{"compound": "zinc fluoride (ZnF₂)", "space_group": "P6₂22, hexagonal", "method": "GLLB-SC", "conduction-band effective mass [m0]": 0.68}
{"compound": "WMoS2Se2", "space_group": "P3m1", "system": "Cl substituting for S (next to 3 Mo), under -1.5% of biaxial strain in the (0001) plane, 1 in 8", "method": "PBE+D3(BJ)", "theoretical maximum gap around the Fermi energy [eV]": 0.552, "theoretical HOMO-LUMO energy gap ΔEHL [eV]": 0.000, "lab value": "WMoS2Se2 (alloy, P63/mmc): optical gap = 1.74 eV (nanostructure, UV-Vis absorbance)"}
{"compound": "titanium molybdenum selenide (TiMoSe₄)", "space_group": "Pmma, orthorhombic", "method": "PBE+D3(BJ)", "V/N [Å³ per atom]": 20}
{"compound": "SnGe₃AsS₂Cl", "space_group": "Pm, monoclinic", "system": "2D sheet, 1 ML", "method": "rev-vdW-DF2", "cleavage energy [J m-2]": 0.4}
{"compound": "(001) anatase HfO₂ surface", "system": "t_film = 10.5 Å", "method": "PBEsol", "ionization energy [eV]": 6.0}
{"compound": "titanium niobium nitride (Ti₂NbN₃)", "space_group": "C2/m, monoclinic", "system": "(100) surface plane, t_film = 19.4 Å", "method": "PBEsol", "theoretical band gap [eV]": 0.0}
{"compound": "(100) TiSi2-type TiGe₂ surface", "system": "t_film = 3.7 Å", "method": "rev-vdW-DF2", "density of states N(E) averaged over approximately EF ± 0.2 eV [states/eV per atom]": 0.736}
{"compound": "Pt2SeSTe2", "system": "sheet", "method": "GLLB-SC", "hole eff. mass (directional harmonic avg.) [m0]": 0.862}
{"compound": "nickel cobalt silicide (NiCo₂Si₆)", "space_group": "P-3m1, trigonal", "system": "(11-20) surface plane, t_film = 5.6 Å", "method": "BLYP", "vacuum work function [eV]": 4.5}
{"compound": "TiWSi4", "space_group": "F222", "system": "(110) surface, 8.2 Å film", "method": "PET-OMat-S (machine-learned potential)", "surface energy σ [J m-2]": 2.3}
{"compound": "Ge₃TiO₈", "space_group": "C2/m, monoclinic", "system": "bismuth at the germanium position (site 1 of 2), dopant: Bi, 11.1%", "method": "PBE0", "remark": "doubtful: a missing or small moment may come from starting with too little spin, or none", "theoretical maximum gap around the Fermi energy [eV]": 1.751, "theoretical HOMO-LUMO energy gap ΔEHL [eV]": 0.000, "total spin moment per cell [Bohr magnetons]": 0.000, "highest spin moment of any atom [Bohr magnetons]": 0.000}
{"compound": "cesium potassium zinc selenide (Cs₃K₉Zn₂Se₈)", "space_group": "Cm, monoclinic", "method": "PET-OMat-S (machine-learned potential)", "E_form [eV atom⁻¹]": -1.1}
{"compound": "vanadium niobium oxide (VNbO₄)", "space_group": "Imm2, orthorhombic", "system": "fluorine at the oxygen position (next to 1 Nb and 2 V), dopant: F, 25%", "method": "PBE", "remark": "doubtful: the average over energy may be far from the value at the Fermi level itself, and can even change the other way", "density of states N(E) averaged over approximately EF ± 0.4 eV [states/eV per atom]": 0.263, "spin polarisation near the Fermi level [%]": 32.69}
{"compound": "hafnium titanium nitride (Hf₃TiN₂)", "space_group": "Amm2, orthorhombic", "system": "(010) surface plane, t_film = 11.2 Å", "method": "revPBE", "remark": "doubtful: it includes the strain energy of another functional's geometry", "surface energy σ [J m-2]": 2.4}
{"compound": "baddeleyite-type TaNO", "system": "molybdenum at the tantalum position, 1 of 8 replaced", "method": "AM05+U", "theoretical HOMO-LUMO energy gap ΔEHL [eV]": 0.844}
{"compound": "Ru-Pt-Ni compound Ru₂PtNi", "space_group": "P3m1, trigonal", "system": "(11-20) surface plane, t_film = 5.4 Å", "method": "LDA", "remark": "doubtful: it includes the strain energy of another functional's geometry", "surface energy σ [J m-2]": 3.4}